{"formula": "CSe2", "sg": "P42/mnm", "case": "at 2 GPa", "xc": "HSE06+D3", "remark": "without LO-TO splitting", "highest Γ-point phonon frequency [1/cm]": 1312}
{"formula": "B19 WIr", "sg": "Pmma", "xc": "HISS", "theoretical bandgap energy [eV]": 0.00}
{"formula": "Ti4WC4N", "sg": "R-3m", "xc": "SevenNet-0 (machine-learned potential)", "remark": "without LO-TO splitting", "highest Γ-point phonon frequency [1/cm]": 661}
{"formula": "Ni2VTe6", "sg": "C2/m", "xc": "r²SCAN+rVV10", "density of states N(E) averaged over approximately E_F ± 0.2 eV [states/eV per atom]": 0.296, "spin polarisation in the vicinity of the Fermi level [%]": 22.82, "highest spin magnetic moment among all atomic sites [Bohr magnetons]": 1.973}
{"formula": "Al5NPAs3", "sg": "R3m", "xc": "HSE12s", "theoretical E_g^dir [eV]": 0.576}
{"formula": "Fe4TiMg", "sg": "F-43m", "case": "ε = +1% along [111], all other strain components zero", "xc": "r²SCAN+rVV10", "remark": "doubtful", "theoretical bandgap energy [eV]": 0.00}
{"formula": "Zr4SiN5", "sg": "R-3m", "case": "P = 4 GPa", "xc": "GGA-PBEsol", "volume [Å³ per atom]": 10.9}
{"formula": "tetragonal CuSrO2", "case": "biaxially strained by -1.2% in the (100) plane", "xc": "r²SCAN", "density of states N(E) averaged over approximately E_F ± 0.2 eV [states/eV per atom]": 0.174, "mean Fermi speed [10⁵ m/s]": 6.902, "ΔE vs. the undeformed cell [meV per atom]": 2.665, "half-trace of the in-plane stress tensor (compression negative) [GPa]": -2.760}
{"formula": "ordered Mg0.5Zn0.5O", "sg": "Cm", "case": "biaxially strained by -1.6% in the (001) plane", "xc": "rigid-ion Morse (force field)", "volume [Å³ per atom]": 11.7}
{"formula": "Mo2Lu2C3", "sg": "C2/m", "case": "biaxially strained by -0.75% in the (001) plane", "xc": "PET-OMat-S (machine-learned potential)", "ΔE vs. the undeformed cell [meV per atom]": 1.767, "half-trace of the in-plane stress tensor (compression negative) [GPa]": -2.641}
{"formula": "tin carbide (SnC)", "sg": "Fm-3m", "xc": "WC", "remark": "doubtful: it includes the strain energy of another functional's geometry", "energy per atom referenced to the R3m structure [meV per atom]": 448.2}
{"formula": "Zn2AuAg3O8", "sg": "P-1", "xc": "MACE-MPA-0 (machine-learned potential)", "heat of formation [eV per atom]": -0.48}
{"formula": "Cu2SrGeSe4", "sg": "P3_221", "xc": "GGA-PBEsol", "remark": "doubtful: two programs disagree under PBEsol", "Im(ñ) at 589 nm": 1.147}
{"formula": "zinc telluride (ZnTe)", "sg": "R3m", "xc": "r²SCAN", "volume [Å³ per atom]": 28.6, "lab value": "ZnTe (F-43m): volume = 28.22 Å³/atom (diffraction)"}
{"formula": "TlScK2Cl6", "sg": "R3", "case": "R3 ordered phase, 30% dissimilar pairs", "xc": "GGA-PBEsol", "heat of formation [eV per atom]": -1.88}
{"formula": "Fe2AgSbTe4", "sg": "Aem2", "xc": "r²SCAN", "remark": "doubtful: it relaxed to a cell whose proportions differ from the given one's by over 8%", "total magnetic moment per atom [μB per atom]": 0.00}
{"formula": "Al4AgCo2Ir", "sg": "C2", "xc": "GGA-PBEsol", "density of states N(E) averaged over approximately E_F ± 0.4 eV [states/eV per atom]": 0.481, "energy per atom referenced to the R-3m atomic arrangement [meV per atom]": -4.427}
{"formula": "21R-silicon carbide", "sg": "R3m", "case": "P = 6 GPa", "xc": "r²SCAN", "directional harmonic mean hole mass ⟨1/m_h*⟩⁻¹ [m_e]": 0.615, "lab value": "SiC (phase not stated) at ambient pressure: hole mass = 1 m_e (mean value)"}
{"formula": "Cr3W3C2N4", "sg": "P3m1", "xc": "GGA-PBEsol", "volume [Å³ per atom]": 9.3}
{"formula": "wolframite-type FeVO4", "sg": "P2/c", "xc": "HLE17", "total magnetic moment per atom [μB per atom]": 0.83}
{"formula": "HfRu5Si4", "sg": "P4/mmm", "xc": "r²SCAN", "volume [Å³ per atom]": 13.2}
{"formula": "Be2GeSiBi4", "sg": "I-4", "xc": "r²SCAN", "heat of formation [eV per atom]": 0.26}
{"formula": "Pd2Ru3Ta3", "sg": "Pmmm", "xc": "r²SCAN", "unit cell dimension a [Å]": 3.869, "length of lattice vector b [Å]": 3.952, "c lattice constant [Å]": 8.044, "density ρ [g/cc]": 14.29, "average nearest-neighbor distance [Å]": 2.710, "shortest Ta–neighbor distance in the first coordination shell [Å]": 2.649}
{"formula": "Nb2Ni5Pd5", "sg": "Pmmm", "xc": "r²SCAN", "heat of formation [eV per atom]": -0.20}